Calculated properties

In experiments on Mg0.5Zn0.5O (alloy), the band gap is 4.5 eV (film, metastable solid solution). We ran HSE on ordered Mg0.5Zn0.5O in Cm, #8 and found that its calculated band gap is 3.66 eV.

In the lab, unstrained BaZrO3 (cubic perovskite, Pm-3m) shows a band gap of 4.74 eV (UV-visible transmittance). When cubic perovskite BaZrO3 (-2.4% uniaxial strain parallel to [110]) is calculated with GW (G₀W₀@PBE), the calculated band gap is 4.46 eV.

When ordered Hf0.5Zr0.5O2 in R-3m, #166 is calculated with GGA-PBEsol, the calculated band gap is 3.46 eV.

We ran GGA-PBEsol on Zr2SiN4 in Imma, #74 and found that its calculated band gap is 0.69 eV.

We ran HSE on BiGe2GaSe5 in P3m1, #156 and found that its calculated band gap is 0.59 eV.

When SnCdO2 in P4mm, #99 (at 4 GPa) is calculated with revPBE+D3(BJ), the calculated band gap is 0.27 eV.

We ran GGA-PBE on Mg3Pb in P6_3/mmc, #194 and found that its calculated band gap is 0.00 eV.

When Ta2NbC3 in P-62m, #189 (constrained to the Ta2NbN3 lattice) is calculated with GGA-PBEsol, the calculated band gap is 0.00 eV.

We ran GLLB-SC on Ge3Si3N8 in P-6 (at 20 GPa) and found that its calculated band gap is 5.89 eV.

We ran r2SCAN+D3(BJ) on a freestanding sheet of ordered VS0.25Se0.25Te1.5 and found that its calculated band gap is 0.00 eV.

We ran GGA-PBE on ordered Ba0.5Sr0.5Al4 in Cmmm, #65 (+0.8% uniaxial strain parallel to [100]) and found that its calculated band gap is 0.00 eV.

Measurements on MnBr2 (P-3m1) find a band gap of 5.1 eV (film, 2 layers, 1.7 K, scanning tunnelling spectroscopy). When MnBr2 in C2/m, #12 is calculated with GGA-PBE, the calculated band gap is 1.76 eV.

When ordered Sc0.75In0.25N in Cmmm, #65 is calculated with PBE0, the calculated band gap is 2.53 eV.

When Co2NiSi6 in Cmmm, #65 is calculated with r²SCAN, the calculated band gap is 0.00 eV.

We ran DFT-LDA on RhPt2Ni in P3m1, #156 (constrained to the CoPt2Ni lattice) and found that its calculated band gap is 0.00 eV.

When AlScTa2O8 in P2, #3 (at 12 GPa) is calculated with GGA-PBEsol, the calculated band gap is 3.76 eV.

We ran GGA-PBEsol on ordered Al0.625In0.125Ga0.25Sb0.25As0.75 in Pm, #6 and found that its calculated band gap is 0.60 eV.

We ran GGA-PBE on Cd2SSe in Cm (-1% biaxial strain in the (100) plane) and found that its calculated band gap is 0.71 eV.

Measurements on MgF2 (P42/mnm) find a band gap of 12.4 eV (reflectance). When MgF2 in P3_121, #152 is calculated with DFT-LDA, the calculated band gap is 6.22 eV.

Measurements on unstrained MgSiO3 (enstatite, Pbca) find a band gap of 8.8 eV (300 K, normal-incidence specular reflectance). We ran r²SCAN on MgSiO3 in R3c (-2.4% uniaxial strain along [1-100]) and found that its calculated band gap is 6.57 eV.

We ran DFT-LDA on NaZnAs in P4/nmm (+2.25% biaxial strain in the (001) plane, other dimensions held) and found that its calculated band gap is 0.50 eV.

We ran rev-vdW-DF2 on PbCuTiO4 in I4mm and found that its calculated band gap is 0.00 eV.

We ran GGA-PBEsol on ordered NaTa0.5Nb0.5O3 in R3, #146 (under biaxial strain of +2% in the (0001) plane, other dimensions fixed) and found that its calculated band gap is 2.50 eV.

We ran rVV10 on ordered In0.25Ga0.75P in R3m, #160 and found that its calculated band gap is 0.77 eV.